DFT results

anatase O2Ti, biaxially strained by +1% in the (100) plane by PBEsol → volume 11.5 Å³ per atom; vs experimental value: unstrained O2Ti (I41/amd): volume = 11.36 Å³/atom (diffraction)
Al3Rh (space group P63/mmc, no. 194) by r2SCAN → volume 15.2 Å³ per atom
BaCu3O5Sr (space group Amm2, no. 38), biaxially strained by -3% in the (001) plane by HSE06 → volume 14.6 Å³ per atom
ordered GaTe0.25Se0.25S0.5 (space group Cm, no. 8) by r2SCAN+D3(BJ) → volume 24.9 Å³ per atom
AgSbTe (space group C2/m) by HSE06 → volume 29.8 Å³ per atom
Cd3Mg3Se5Te (space group P3m1, no. 156), under uniaxial strain of -0.8% in the [0001] direction by PBEsol → volume 28.0 Å³ per atom
Ga6N8SnZn (space group P-42m, no. 111) by PBEsol → volume 11.9 Å³ per atom
NiAs-type MgSe (space group P63/mmc, no. 194) by PET-OMAD-S (machine-learned potential) → volume 20.3 Å³ per atom
AuNi5Sn2 (space group Amm2, no. 38) by PBEsol → volume 13.4 Å³ per atom
ordered Cd0.6Hg0.4S0.8Te0.2 (space group R3m, no. 160) by Stillinger-Weber (force field) → volume 26.4 Å³ per atom
1T-HfS2 (space group P-3m1, no. 164), 8 GPa by r2SCAN+D3(BJ) → volume 19.4 Å³ per atom
In3BN2P2 (space group Pm) by N12 → volume 16.4 Å³ per atom
Rb2V2Br5Cl (space group Amm2) by vdW-DF2 (remark: not the ground state) → volume 31.9 Å³ per atom
double perovskite Ba2NbO6Sc by PBEsol → volume 13.7 Å³ per atom
CdI2-type S2Si (space group P-3m1, no. 164) by PET-MAD-S 1.6+D3(BJ) (machine-learned potential) → volume 17.9 Å³ per atom; vs experimental value: S2Si (I-42d): volume = 21.34 Å³/atom (diffraction)
KLi2S3SbSe (space group Cm, no. 8) by r2SCAN → volume 24.9 Å³ per atom
AlHKSb (space group R3m, no. 160), biaxially strained by -2% in the (0001) plane by PET-OMat-S (machine-learned potential) → volume 25.9 Å³ per atom
GaHfRhRu (space group F-43m, no. 216), biaxially strained by +4.5% in the (001) plane by N12 → volume 15.8 Å³ per atom
MgZnO2 (space group P-4m2) by PET-OMAD-S (machine-learned potential) → volume 11.9 Å³ per atom
AuSn2 (space group C2/c) by PBEsol → volume 23.2 Å³ per atom; vs experimental value: AuSn2 (Pbca): volume = 23.72 Å³/atom (diffraction)
HfMgN4Sc2 (space group P2/m, no. 10) by r2SCAN → volume 11.2 Å³ per atom
ordered Mg0.25Cd0.25Zn0.5S (space group I-42m, no. 121) by vdW-DF2 → volume 23.6 Å³ per atom
CsI2 (space group C2/m, no. 12), biaxially strained by +1% in the (100) plane by r2SCAN → volume 56.5 Å³ per atom
Ba2RhNbO6 (space group Fm-3m) by AM05 → volume 13.1 Å³ per atom
ordered In0.2Ga0.8N (space group R3m, no. 160) by HSE06 → volume 12.2 Å³ per atom
BaIn3Zn (space group I4mm, no. 107) by HSE06 → volume 27.7 Å³ per atom
BaPtO3 (space group Cmcm) by GAM → volume 14.5 Å³ per atom
Cd2Rh3Sb (space group P-3m1, no. 164) by HSE12s+SOC → volume 16.1 Å³ per atom
ZrSn2SSe5 (space group P3m1) by rVV10 → volume 26.1 Å³ per atom
HgMnSeTe (space group Cm, no. 8) by SevenNet-l3i5 (machine-learned potential) (remark: doubtful) → volume 31.2 Å³ per atom
Au2HgSiTe4 (space group I-42m) by HISS → volume 30.3 Å³ per atom
ClCsF6 (space group R-3m, no. 166) by HISS → volume 18.9 Å³ per atom